[PBE+U] BaTlVO4 (Pnma): volume = 18 Å³/atom [experiment: volume 17.25 Å³/atom (diffraction)]
[r2SCAN+rVV10] RuNiSi2 (Pmn21): volume = 13 Å³/atom